* CdHgSeTe (space group P3m1), neutral Hg-on-Te antisite (next to 1 Cd and 3 Hg), 32-atom cell, from the pure elements: HSE06 hybrid DFT (remark: doubtful: it includes the strain energy of another functional's geometry) ΔE_f 1.82 eV
* Ge1 Ir1 La1(001) slab (space group P2_13, #198), 6.5 Å film: r2SCAN+D3(BJ)-ATM work function φ 3.45 eV
* Co21 Ni1 Pt2 (space group Immm, #71): EAM (force field) G_Hill 58.19 GPa, isotropic Young's modulus in the Voigt–Reuss–Hill (VRH) scheme 157.5 GPa, frequency of the highest optical mode at Γ in the computed cell 307.4 1/cm, E_mix (ref. Co7Pt and Co7Ni, both Fm-3m) -1.979 meV/atom, ν_H 0.353, polycrystalline longitudinal sound velocity 4.996 km s⁻¹
* Ir2 Ru1 W3 (space group P4/mmm, #123): vdW-DF-C09 (remark: doubtful: it includes the strain energy of another functional's geometry) heat of formation -0.18 eV/atom
* K2CuNbS4 (space group Fddd), (100) surface, 5.5 Å film: PET-MAD-S 1.6 (machine-learned potential) surface formation energy 1.02 J/m^2
* Ba1 Hf1 N4 W1(110) slab (space group P2_1/m, #11), 7.9 Å film: HSE06 hybrid DFT surface formation energy 0.83 J/m^2
* Ag1 Al1 Zr1(11-20) slab (space group P-6m2, #187), 9.0 Å film: DFT-LDA (remark: doubtful: it includes the strain energy of another functional's geometry) surface formation energy 1.96 J/m^2
* ferroelectric lithium tantalate (space group R3c, #161): SevenNet-l3i5+D3(BJ) (machine-learned potential) heat of formation -2.76 eV/atom [observed: formation enthalpy -1416 kJ/mol (rhombohedral, powder, 298 K, oxide melt solution calorimetry with thermochemical cycle)]